Calculated properties

O4 Ti1 W1 (space group Pc) was studied in DFT-PBEsol (remark: doubtful: it includes the strain energy of another functional's geometry), where its formation energy equals -2.48 eV per atom.
Pb2 S1 Se1 (space group P4/nmm) was studied in r2SCAN+rVV10, where its formation energy equals -0.70 eV per atom.
Al8 S3 Se5 (space group P3m1) was studied in PBE+D3(BJ), where its formation energy equals -0.75 eV per atom.
Ba3 Bi1 Ca3 In1 O2 (space group P-4m2) was studied in DFT-PBE, where its formation energy equals -1.39 eV per atom.
In1 O3 Ta1 (space group R32) was studied in DFT-PBE, where its formation energy equals -2.05 eV per atom.
As1 Ga1 In4 Sb4 (space group R-3m) was studied in AM05 (remark: doubtful: it includes the strain energy of another functional's geometry), where its formation energy equals 0.01 eV per atom.
Ca3 Se1 Te2 (space group P-6m2) was studied in DFT-r2SCAN, where its formation energy equals -1.95 eV per atom.
NbSiC2 (space group P63mc) was studied in DFT-PBE (remark: doubtful: it includes the strain energy of another functional's geometry), where its formation energy equals 0.10 eV per atom.
Within DFT (LDA), Au1 In1 Mn2 (space group P4/mmm) is found to have a formation energy of 0.24 eV per atom.
Within DFT (LDA), InBN2 (space group Pmmn) (remark: doubtful: it includes the strain energy of another functional's geometry) is found to have a formation energy of -0.27 eV per atom.
Within PET-MAD-S 1.6 (machine-learned potential), C1 Ge4 Pb2 Si3 (space group R3m) is found to have a formation energy of 0.49 eV per atom.
Sb1 Sc1 Se2 Te1 (space group P2/m) was studied in PET-MAD-S 1.6+D3(BJ) (machine-learned potential), where its formation energy equals -0.95 eV per atom.
N1 Ru1 V1 (space group I-4m2) was studied in MACE-MPA-0 (machine-learned potential), where its formation energy equals -0.31 eV per atom.
Within revPBE, alpha-Ga2O3 (space group R-3c) (remark: doubtful: it includes the strain energy of another functional's geometry) is found to have a formation energy of -1.62 eV per atom. When Ga2O3 (β, monoclinic, C2/m) is measured, the formation enthalpy is -1089.1 kJ/mol.
H2 Hf1 O6 W1 (space group R-3) was studied in DFT-PBE (remark: doubtful: it includes the strain energy of another functional's geometry), where its formation energy equals -1.87 eV per atom.
Within PET-OMAD-S+D3(BJ) (machine-learned potential), In1 N2 Sc1 (space group P3m1) is found to have a formation energy of -0.95 eV per atom.
Within DFT-PBEsol, Ga1 In1 S6 Sc2 (space group P-6m2) is found to have a formation energy of -1.13 eV per atom.
Within r2SCAN+rVV10, O6 Pb2 Sn1 Ti1 (space group I4/m) (remark: doubtful: it includes the strain energy of another functional's geometry) is found to have a formation energy of -2.20 eV per atom.
Within DFT-PBEsol, K2NiF4-type Ba2ZrS4 (remark: doubtful: it includes the strain energy of another functional's geometry) is found to have a formation energy of -1.97 eV per atom.
cubic lanthanum(III) oxide was studied in DFT-PBE, where its formation energy equals -3.39 eV per atom. Experiment gives La2O3 (α) a formation enthalpy of -1793.3 kJ/mol (298 K).
Within revPBE, B2 In1 N3 (space group Amm2) (remark: doubtful: it includes the strain energy of another functional's geometry) is found to have a formation energy of -0.29 eV per atom.
S4 Sn1 Ta1 (space group P-6m2) was studied in r2SCAN+D3(BJ), where its formation energy equals -0.74 eV per atom.
Within DFT-PBE, VWCN (space group P3m1) (remark: doubtful: it includes the strain energy of another functional's geometry) is found to have a formation energy of -0.57 eV per atom.
Within DFT-PBEsol, Al2 Ca1 S4 (space group Fd-3m) (remark: doubtful: it includes the strain energy of another functional's geometry) is found to have a formation energy of -1.36 eV per atom.
HfTiO4 (hafnium titanate) (space group Pc) was studied in rSCAN (remark: doubtful: it includes the strain energy of another functional's geometry), where its formation energy equals -3.64 eV per atom. In experiments on HfTiO4 (orthorhombic alpha-PbO2 type, disordered, Pbcn), the formation enthalpy is -2034 kJ/mol (powder, 298 K, oxide-melt solution calorimetry with tabulated oxide enthalpies).
Pt4 S3 Se5 (space group P3m1) (P3m1 configuration, 25% heteroatomic pairs) was studied in r2SCAN+D3(BJ), where its formation energy equals -0.46 eV per atom.
Within DFT-r2SCAN, zinc-blende hafnium monocarbide (space group F-43m) is found to have a formation energy of -0.50 eV per atom. In experiments on HfC (Fm-3m), the formation enthalpy is -52.3 kcal/mol (298 K).
As1 Cu1 Ni2 (space group P-3c1) was studied in DFT-PBE, where its formation energy equals -0.08 eV per atom.
C1 Hf2 N3 Ti2 (space group Cm) was studied in DFT-PBE, where its formation energy equals -1.56 eV per atom.
Within SCAN, Hf1 N1 Ta1 (space group P31m) (remark: doubtful: it includes the strain energy of another functional's geometry) is found to have a formation energy of -1.21 eV per atom.
Within PET-OMat-S+D3(BJ) (machine-learned potential), ZnSiN2 (space group R3m) is found to have a formation energy of -0.63 eV per atom.
Within PET-MAD-S 1.6 (machine-learned potential), W2Mo2GeSi7 (space group P4mm) is found to have a formation energy of -0.33 eV per atom.